We ran r2SCAN on EuIrP (#198) and found that its largest atomic moment is 6.72 μB, its magnetisation is 1.31 T, its size of the spin polarisation at Fermi level is 79 % and its lead of parallel spins over the best other order is 3 meV per magnetic atom.
When TaRh3H (Pm-3m) is calculated with r2SCAN, the magnetic moment is 0.00 μB per atom.
We ran HSEsol on TlLaSe2 (P63/mmc) and found that its volume is 31.2 Å³ per atom.
When Ti3Ru3AlGe2 (P-62m) is calculated with r2SCAN, the shear modulus is 95 GPa and the Young's modulus is 245 GPa.
When Eu2NBr (#166) is calculated with r2SCAN, the volume is 22.5 Å³ per atom.
We ran r2SCAN on Rb2MgHgF6 (#225) and found that its electronic permittivity by r2SCAN is 2.33.
When Na2Cu5S5 (#160) is calculated with r2SCAN, the volume is 17.3 Å³ per atom.
We ran r2SCAN on LiY2PO6 (#14) and found that its magnetic moment is 0.00 μB per atom.
When Ag2TiTeO6 (#146) is calculated with PBE, the magnetic moment is 0.00 μB per atom.
When β-BiFeO3 (Pnma) is calculated with HSE06, the largest atomic moment is 4.00 μB, the magnetisation is 0.00 T and the lead of parallel spins over the best other order is -181 meV per magnetic atom. When BiFeO3 (rhombohedral perovskite) is measured, the saturation magnetisation is 0.00616 T (weak ferromagnetism of antiferromagnet, polycrystalline film on glass). When BiFeO3 (rhombohedrally distorted perovskite, R3c) is measured, the ordered moment is 4.11 μB (single crystal, for Fe).
When rubidium copper trichloride (RbCuCl3) (#140) is calculated with r2SCAN, the calculated band gap is 0.35 eV.
When K2Pd3Se4 (#70) (spin-unpolarized) is calculated with r2SCAN, the volume is 25.8 Å³ per atom.
We ran PBE on Eu2Mn2S3I2 (#164) and found that its density is 4.49 g/cm³, its cohesive energy is 3.76 eV/atom and its states at Fermi level is 0.781 per eV per atom.
When zincblende iron monoarsenide is calculated with r2SCAN, the magnetic moment is 0.00 μB per atom.
When SrHgCdF6 (P-62c) is calculated with derived from the RPA on the volume (on PBEsol's orbitals), the density by the RPA is 7.38 g/cm³.
We ran r2SCAN on NaWF7 (#8) and found that its magnetic moment is 0.00 μB per atom.
When NaMn2O3(OH) (P21/m) is calculated with r2SCAN+U+rVV10, the largest atomic moment is 3.31 μB, the magnetisation is 0.00 T and the lead of parallel spins over the best other order is -41 meV per magnetic atom.
We ran r2SCAN on UReB4 (#55) and found that its volume is 10.3 Å³ per atom.
We ran optB86b-vdW on IrO2H (#58) and found that its formation energy is -0.78 eV per atom.
When LiFeI4 (P-42c) is calculated with r2SCAN+rVV10, the largest altermagnetic splitting is 0.24 eV, the mean altermagnetic splitting is 0.055 eV and the lead of the best altermagnetic order over the best other is 2.3 meV per magnetic atom.
We ran r2SCAN+U on Cs3Ni2O5 (#12) and found that its density is 4.93 g/cm³ and its energy above competing phases is 96 meV/atom.
We ran r2SCAN on SrMgMn2Ge2 (P4/nmm) and found that its calculated band gap is 0.00 eV.
When Si3H3OBr7·H2O (#1) is calculated with r2SCAN+D4, the density is 2.68 g/cm³ and the energy above competing phases is 132 meV/atom.
When LaTh2FeSb6 (#5) is calculated with r2SCAN, the density is 8.10 g/cm³, the energy above competing phases is 42 meV/atom, the cohesive energy is 4.40 eV/atom and the states at Fermi level is 0.37 per eV per atom.
When LiOCN (R3m) is calculated with HSE06, the volume is 11.1 Å³ per atom.
When Rh3Te4 (#12) is calculated with PBE, the density is 8.63 g/cm³, the energy above competing phases is -9 meV/atom, the cohesive energy is 4.20 eV/atom and the states at Fermi level is 0.56 per eV per atom.
We ran PBE on CeScS2 (Fd-3m) and found that its largest atomic moment is 0.59 μB, its magnetisation is 0.00 T, its size of the spin polarisation at Fermi level is 0.0 % and its lead of parallel spins over the best other order is -1 meV per magnetic atom.
When Na2CaZnAs2 (#26) is calculated with r2SCAN, the formation energy is -0.84 eV per atom.
When Ag3SiF7 (#8) is calculated with HSE06, the calculated least direct gap is 3.51 eV, the density is 5.02 g/cm³ and the energy above competing phases is 36 meV/atom.
We ran r2SCAN on EuPdAs (#194) and found that its volume is 22.1 Å³ per atom.
We ran r2SCAN+rVV10 on K2Te7 (#2) (spin-unpolarized) and found that its volume is 35.5 Å³ per atom.
We ran r2SCAN+rVV10 on Ba2CrMn3P4 (#132) (remark: the magnetic order is undecided) and found that its magnetic moment is 0.00 μB per atom.